Calculated properties

DFT-PBE run on ordered Sc0.8In0.2N (#166) finished: a-axis lattice constant = 3.231 Å, unit-cell edge length c = 39.28 Å, density = 5.117 g/cm³, average nearest-neighbor distance = 2.268 Å, distance from indium to the closest atom in its first coordination shell = 2.328 Å, first-shell In bond distance (max.) = 2.328 Å
PBE+U run on FeAg3K2O4 (#72) finished: a-axis lattice constant = 5.632 Å, lattice parameter b = 11.19 Å, unit-cell edge length c = 11.98 Å
DFT-PBE run on Fe6TeSe5 (#146) finished: a-axis lattice constant = 6.397 Å, unit-cell edge length c = 18.07 Å, density = 6.670 g/cm³, average nearest-neighbor distance = 2.477 Å, distance from tellurium to the closest atom in its first coordination shell = 2.871 Å, first-shell Te bond distance (max.) = 2.872 Å
DFT-PBE run on Ag2NaSbS4 (#121), 2 GPa finished: a-axis lattice constant = 6.185 Å, unit-cell edge length c = 10.36 Å, density = 4.097 g/cm³, average nearest-neighbor distance = 2.462 Å, distance from silver to the closest atom in its first coordination shell = 2.524 Å, first-shell Ag bond distance (max.) = 2.524 Å
DFT-PBE run on Hf4CN2 (#119), -1.5% uniaxial deformation along [110] finished: a-axis lattice constant = 4.549 Å, unit-cell edge length c = 9.232 Å, density = 13.11 g/cm³, average nearest-neighbor distance = 2.244 Å, distance from carbon to the closest atom in its first coordination shell = 2.277 Å, first-shell C bond distance (max.) = 2.302 Å
PBE+D3(BJ) run on ReTaS2Te2 (#156), +1.5% biaxial strain parallel to (0001) finished: a-axis lattice constant = 3.445 Å, unit-cell edge length c = 12.44 Å, density = 8.918 g/cm³, average nearest-neighbor distance = 2.540 Å, distance from tantalum to the closest atom in its first coordination shell = 2.473 Å, first-shell Ta bond distance (max.) = 2.777 Å
DFT-PBEsol run on FeHgBa2S4 (#123) finished: a-axis lattice constant = 4.541 Å, unit-cell edge length c = 10.59 Å, density = 5.016 g/cm³, average nearest-neighbor distance = 2.515 Å, distance from sulfur to the closest atom in its first coordination shell = 2.270 Å, first-shell S bond distance (max.) = 2.364 Å
rVV10 run on NbMoSe4 (P-6m2) finished: a-axis lattice constant = 3.441 Å, unit-cell edge length c = 12.82 Å, density = 6.375 g/cm³, average nearest-neighbor distance = 2.605 Å
DFT-PBEsol run on ordered Si2.5Ge0.5C2 (#156), 16 GPa (remark: doubtful: the cell's symmetry or starting geometry may have kept it from a lower structure) finished: a-axis lattice constant = 3.013 Å, unit-cell edge length c = 13.84 Å, density = 3.985 g/cm³, average nearest-neighbor distance = 1.893 Å, distance from carbon to the closest atom in its first coordination shell = 1.833 Å, first-shell C bond distance (max.) = 1.864 Å
DFT-PBE run on ScBN2 (#8) finished: a-axis lattice constant = 14.90 Å, lattice parameter b = 2.877 Å, unit-cell edge length c = 5.775 Å, density = 3.553 g/cm³, average nearest-neighbor distance = 1.714 Å, lattice angle β of the conventional cell = 108.4 degrees
DFT-PBEsol run on MnGa4 (Im-3m) finished: a-axis lattice constant = 5.535 Å, density = 6.537 g/cm³, average nearest-neighbor distance = 2.397 Å, distance from manganese to the closest atom in its first coordination shell = 2.397 Å, first-shell Mn bond distance (max.) = 2.397 Å; vs measured: a = 5.596 Å (cubic PtHg4 type, 300 K, powder X-ray diffraction)
DFT-PBE run on FeMn3Ge4 (#146), 4 GPa finished: a-axis lattice constant = 6.655 Å, unit-cell edge length c = 8.118 Å, density = 8.177 g/cm³, average nearest-neighbor distance = 2.393 Å, distance from manganese to the closest atom in its first coordination shell = 2.403 Å, first-shell Mn bond distance (max.) = 2.899 Å
DFT-PBE run on SiGe7 (Pmm2), +1% biaxial strain in the (001) plane finished: a-axis lattice constant = 4.079 Å, lattice parameter b = 13.44 Å, unit-cell edge length c = 6.960 Å, density = 4.670 g/cm³, average nearest-neighbor distance = 2.473 Å, distance from silicon to the closest atom in its first coordination shell = 2.418 Å
DFT-r2SCAN run on SnSiGe2O8 (#2), +0.5% biaxial strain parallel to (001) finished: a-axis lattice constant = 4.483 Å, lattice parameter b = 5.320 Å, unit-cell edge length c = 5.285 Å, density = 6.021 g/cm³, average nearest-neighbor distance = 1.845 Å, distance from silicon to the closest atom in its first coordination shell = 1.788 Å
r²SCAN+D3(BJ) run on ReSTe (R3m), +2% biaxial strain in the (0001) plane finished: a-axis lattice constant = 3.345 Å, unit-cell edge length c = 19.51 Å, density = 9.117 g/cm³, average nearest-neighbor distance = 2.496 Å, distance from rhenium to the closest atom in its first coordination shell = 2.369 Å, first-shell Re bond distance (max.) = 2.369 Å
PBE+U run on Pd2Gd2Ge (#43) finished: a-axis lattice constant = 9.839 Å, lattice parameter b = 15.55 Å, unit-cell edge length c = 5.599 Å